DFT results

When α-zirconium (P6_3/mmc, No. 194) (at 3 GPa) is calculated with DFT (PBEsol), the electronic density of states near the Fermi level (within about 0.2 eV) is 1.012 states/eV per atom, the average Fermi velocity is 3.442 10⁵ m/s, the modulus of rigidity (Hill average) is 29.99 GPa, the E_VRH is 82.36 GPa, the single-crystal elastic constant C11 is 150.7 GPa and the single-crystal elastic constant C12 is 80.45 GPa. When Zr (P63/mmc) at ambient pressure is measured, the shear modulus is 36.3 GPa (sound velocities) and the Young's modulus is 96.5 GPa (tempered at 650 F). When Zr (hcp, P63/mmc) at ambient pressure is measured, the C11 is 143.4 GPa (single crystal, 298 K) and the C12 is 73.04 GPa (single crystal, 298 K).